We ran PBEsol on tin on the indium site (SnIn) in Zr₂InC MAX phase (1/8 substitution) and found that its substitutional energy is -0.6 eV. We ran r²SCAN on AlBN2 in P3m1 and found that its atomic volume is 8 Å3/atom. When the (112̄0) face of InAl₂Sb₃ in P3m1 (6.6 Å slab) is calculated with HSEsol, the CBM depth below vacuum is 4.8 eV. We ran PBEsol on the (100) face of Ti₃MoN₂ in Imm2 (8.3 Å slab) and found that its work function is 3.5 eV. When a neutral monovacancy (VGe) in Ge (germanium) in I4₁/amd ((001) biaxial strain ε = +1%, 32-atom cell, relative to the pure elements) is calculated with PBEsol, the ΔE_f is 2.6 eV. Experiment gives Ge (Fd-3m) a vacancy formation energy of 2 eV (from quenched-in acceptor attributed to vacancy, quenching). When a sheet of monoclinic InSe in C2/m (1 layer) is calculated with PBE+D3(BJ), the theoretical energy gap is 1.7 eV. As measured, InSe (gamma, layered, R3m) has an optical gap of 1.9 eV (few layers, 2 layers, photoluminescence). We ran PBEsol on the (112̄0) face of CuPt-type InGaP₂ (8.1 Å slab) and found that its ionization potential (IP) is 5.3 eV. When the (11-20) surface of Al2PAs in R3m (3.9 Å film) is calculated with PBE, the ionization potential (IP) is 6.0 eV.